Computed values

Task: estimate the HSE06 result for Sr$_{3}$Al$_{2}$As$_{3}$P in C2, monoclinic (-2.4% axial strain in the [100] direction).
Answer: lattice constant a 13.17 Å, lattice constant b 10.43 Å, lattice constant c 6.856 Å, density 4.041 g/cm³, mean distance to the nearest neighbour 2.637 Å and shortest distance from As to its first shell of neighbours 2.465 Å

Q: What does PBEsol give for HfZr$_{2}$NbN$_{4}$ in Pmmm, orthorhombic (remark: without LO-TO splitting)?
A: The highest zone-center phonon frequency is 563 cm-1.

Task: estimate the LDA result for ZrZn$_{3}$ in Pm$\bar{3}$m, cubic.
Answer: density of states within about 0.2 eV of the Fermi level 0.666 states/eV per atom and mean Fermi velocity 4.263 10⁵ m/s

Q: What does PBEsol give for Mg$_{2}$SeTe in P3m1, trigonal?
A: The formation energy is -1.0 eV/atom.

Task: estimate the r²SCAN result for Pd3Hg in I4/mmm (on the lattice of Pd3In) (remark: without LO-TO splitting).
Answer: highest zone-center phonon frequency 195 cm-1

Task: estimate the PBEsol result for Ni2Ag3 in R-3m (remark: doubtful).
Answer: net magnetic moment 0.1 μB/atom

Task: estimate the r2SCAN+SOC result for In$_{2}$AlSb$_{3}$ in P3m1, trigonal.
Answer: formation energy -0.2 eV/atom

Task: estimate the GW (G0W0@HSE06) result for CsZnBiF$_{6}$ in P312, trigonal (biaxial ε$_{∥}$ = -1%, (10$\bar{1}$0) plane).
Answer: calculated band gap 7.9 eV

Task: estimate the PET-OMat-S (machine-learned potential) result for Y$_{2}$Co$_{3}$Al in R$\bar{3}$m, rhombohedral.
Answer: volume 16 Å³/atom

Q: What does GFN1-xTB (tight binding) give for anatase titanium dioxide in I4$_{1}$/amd, tetragonal (+1.6% axial strain in the [001] direction)?
A: The lowest optical phonon at the zone centre (negative if imaginary) is -99.86 cm⁻¹.

Q: What does MACE-MPA-0 (machine-learned potential) give for Hf$_{2}$Au$_{3}$ in P4/nmm, tetragonal?
A: The lowest optical phonon at the zone centre (negative if imaginary) is 40.74 cm⁻¹.

Task: estimate the PBEsol result for half-Heusler ZrIrAs in F$\bar{4}$3m, cubic.
Answer: shear modulus (Hill average) 65.93 GPa, Young's modulus (Hill average) 175.5 GPa, elastic constant C11 246.0 GPa, elastic constant C12 136.7 GPa and elastic constant C44 74.73 GPa

Task: estimate the N12 result for TaVIr2O8 in Immm (-1% biaxial strain in the (001) plane) (remark: doubtful).
Answer: energy relative to the unstrained cell 4.972 meV/atom and mean in-plane stress, positive in tension -7.316 GPa

Task: estimate the AM05 result for InAl$_{2}$P$_{2}$Sb in Cm, monoclinic (remark: doubtful).
Answer: hole mass (harmonic mean over directions) 0.209 m_e

Task: estimate the r²SCAN result for α-BaHfP$_{2}$O$_{8}$ (+0.75% axial strain in the [001] direction) (remark: without LO-TO splitting).
Answer: highest zone-center phonon frequency 1195 cm-1

Task: estimate the MACE-MPA-0 (machine-learned potential) result for CaCo$_{2}$Si$_{2}$ in I4/mmm, tetragonal.
Answer: volume 15 Å³/atom

Task: estimate the OFR2 result for Mg$_{2}$ZrCu$_{4}$Ge in P4/mmm, tetragonal.
Answer: formation energy 0.0 eV/atom

Task: estimate the MACE-MPA-0 (machine-learned potential) result for Sc$_{6}$Ga$_{2}$O in Fm$\bar{3}$m, cubic.
Answer: volume 19 Å³/atom

Q: What does PET-OMAD-S (machine-learned potential) give for SrAgZn2Ga in Imm2?
A: The volume is 20 Å³/atom.

Task: estimate the rVV10 result for RaAl2Br6 in R3 (on the lattice of RaGa2Br6) (remark: without LO-TO splitting).
Answer: highest zone-center phonon frequency 443 cm-1

Task: estimate the HSE06 result for Hg$_{4}$LaCd in P4/mmm, tetragonal.
Answer: bulk modulus 43 GPa

Q: What does PET-MAD-S 1.6 (machine-learned potential) give for Mg$_{2}$RhAl$_{3}$ in R$\bar{3}$m, rhombohedral?
A: The volume is 17 Å³/atom.

Task: estimate the r2SCAN+D3(BJ) result for C$_{4}$N$_{6}$ in Cmce, orthorhombic (under an applied pressure of 2 GPa).
Answer: volume 12 Å³/atom
In experiments on C4N6 (Cmce) at ambient pressure, the volume is 14.21 Å³/atom (150 K, diffraction).

Task: estimate the r²SCAN result for YZrB$_{4}$ in P6/mmm, hexagonal.
Answer: volume 11 Å³/atom